Calculated properties

At the DFT-PBEsol level, Pb3Zr2SnO9 [Cm] shows a formation energy of -2.22 eV/atom.

According to DFT (LDA), GeSnC [P3m1] has a formation energy of 1.59 eV/atom.

At the DFT-r2SCAN level, CoPt [Pm-3m] (remark: doubtful: it includes the strain energy of another functional's geometry) shows a formation energy of -0.01 eV/atom. In the lab, CoPt (P4/mmm) shows a formation enthalpy of -25 kJ/mol (thermochemical compilation).

At the DFT-PBEsol level, TiMo2PtS8 [P3m1] (remark: doubtful: it includes the strain energy of another functional's geometry) shows a formation energy of -0.76 eV/atom.

According to DFT-PBE, InCu7O4 [C2/m] has a formation energy of -0.39 eV/atom.

According to DFT-PBE, Ca2NdIn [Fm-3m] has a formation energy of -0.11 eV/atom.

At the optB88-vdW level, SnPtS2Se2 [P3m1] (remark: doubtful: it includes the strain energy of another functional's geometry) shows a formation energy of -0.42 eV/atom.

At the PBE+U level, GdRuSn [Pnma] shows a formation energy of -0.49 eV/atom.

According to DFT-PBE, TlGaAs2 [P4/mmm] has a formation energy of 0.09 eV/atom.

According to DFT-PBE, Sr2TiRuO6 [P4/mmm] (remark: doubtful: it includes the strain energy of another functional's geometry) has a formation energy of -2.47 eV/atom.

At the PET-OMat-S (machine-learned potential) level, Al5InN6 [C2/m] shows a formation energy of -0.92 eV/atom.

According to PET-OMat-S (machine-learned potential), ordered Sn0.5Si1.5GeC [P3m1] (remark: doubtful: it includes the strain energy of another functional's geometry) has a formation energy of 0.20 eV/atom.

At the DFT (LDA) level, Li2SrTa2S7 [I4/mmm] (remark: doubtful: it includes the strain energy of another functional's geometry) shows a formation energy of -1.24 eV/atom.

According to PET-OMat-S (machine-learned potential), Fe3Co3Ga2C [P4mm] has a formation energy of -0.11 eV/atom.

According to SCAN, Ti2PdZn [P4/mmm] (remark: doubtful: it includes the strain energy of another functional's geometry) has a formation energy of -0.43 eV/atom.

According to DFT-PBE, RbCaInP2 [P-4m2] has a formation energy of -0.56 eV/atom.

At the DFT-PBE level, MoGeSi [P4mm] (remark: doubtful: it includes the strain energy of another functional's geometry) shows a formation energy of -0.28 eV/atom.

At the PBE+rVV10L level, Sr2RuNbO6 [P4/mmm] (remark: doubtful: it includes the strain energy of another functional's geometry) shows a formation energy of -2.42 eV/atom.

At the PET-OMAD-S (machine-learned potential) level, ZrTi2N3 [P2/m] shows a formation energy of -1.91 eV/atom.

According to MACE-MPA-0 (machine-learned potential), FeCo7 [Pmm2] has a formation energy of 0.01 eV/atom.

According to PW91, RuNi3Si8 [P4/mmm] (remark: doubtful: it includes the strain energy of another functional's geometry) has a formation energy of -0.34 eV/atom.

At the PBE+D3 level, ordered SnS1.25Se0.75 [Cm] (Cm order with 46% unlike pairs) (remark: doubtful: it includes the strain energy of another functional's geometry) shows a formation energy of -0.44 eV/atom.

According to PBE+D3, In5GaAs6 [P3m1] (remark: doubtful: it includes the strain energy of another functional's geometry) has a formation energy of -0.24 eV/atom.

At the SevenNet-0 (machine-learned potential) level, ordered GaTe0.25Se0.25S0.5 [Fmm2] shows a formation energy of -0.40 eV/atom.